We ran AM05 on the (100) surface of In3PAs2 in Imm2 (8.5 Å film) and found that its calculated band gap is 1.04 eV. Measurements on bulk In3PAs2 (alloy, F-43m) find a band gap of 0.7 eV (0 K, transmission edge and photoluminescence).

When the (010) surface plane of lead chromate in Cmmm (slab thickness = 6.7 Å) is calculated with PBEsol, the net spin moment is 0.32 μB/atom.

We ran PBEsol on N$_{C}$ in Hf$_{2}$CSn MAX phase (dopant: N, 25%) and found that its near-Fermi-level density of states (DOS, window half-width ≈ 0.4 eV) is 0.357 states/eV per atom.

We ran PBE on CoNiCuPd in Pmm2 and found that its mean atomic volume is 12.4 Å³/atom.

When W$_{Nb}$ (q = 0) (site 1 of 2) in Nb$_{2}$W$_{2}$SSe$_{7}$ in P3m1 (periodic cell with 48 atoms) is calculated with PBE+D3(BJ), the near-Fermi-level density of states (DOS, window half-width ≈ 0.4 eV) is 0.349 states/eV per atom.

When Hg$_{2}$Zn$_{3}$S$_{4}$Se in R3m is calculated with PET-OMAD-S (machine-learned potential), the mean atomic volume is 22.1 Å³/atom.

When the (100) surface plane of PtNiGeSi in Pmn2$_{1}$ (slab thickness = 3.5 Å) is calculated with PBE, the E$_{vac}$ − E$_{F}$ is 4.81 eV.

When the (001) surface of PdSb2 in Pa-3 (9.7 Å film) is calculated with PBE, the E$_{vac}$ − E$_{F}$ is 4.23 eV.

When a (010) film of V2O5 (about 12 Å thick) is calculated with PBEsol, the length of lattice vector a is 3.540 angstrom, the unit-cell edge length b is 4.336 angstrom, the mean distance to the closest neighbouring atom is 1.692 angstrom and the geometric thickness (center to center of the outermost atoms) is 10.12 angstrom.

We ran r2SCAN on In$_{2}$GaB$_{3}$Al$_{2}$P$_{8}$ in Pm and found that its electron effective mass is 0.49 m0.

When Pb$_{Al}$ in scandium aluminate in R32 (sublattice concentration 1/8) is calculated with PBEsol, the energy of substitution is 6.52 eV.

We ran PBE on baddeleyite-type titania in P2$_{1}$/c and found that its minimum nearest-neighbour distance is 1.871 angstrom.

When the (11$\bar{2}$0) surface plane of Y$_{2}$ClF in R3m (slab thickness = 3.7 Å) is calculated with PBE, the surface formation energy is 0.63 J/m^2.

When the (11$\bar{2}$0) surface plane of WC-type niobium mononitride in P$\bar{6}$m2 (slab thickness = 5.9 Å) is calculated with PBE (remark: doubtful: it includes the strain energy of another functional's geometry), the surface formation energy is 2.85 J/m^2.

When S$_{Se}$ (next to 3 Sb) in a sheet of Bi$_{2}$Sb$_{4}$Se$_{6}$Te$_{3}$ (sublattice concentration 1/12) is calculated with LDA (remark: doubtful), the ionisation energy is 5.96 eV.

We ran PBEsol on V$_{N}$ (q = 0) (site 6 of 6) in HfZr$_{2}$N$_{3}$ in Cm (periodic cell with 36 atoms) and found that its near-Fermi-level density of states (DOS, window half-width ≈ 0.4 eV) is 0.280 states/eV per atom.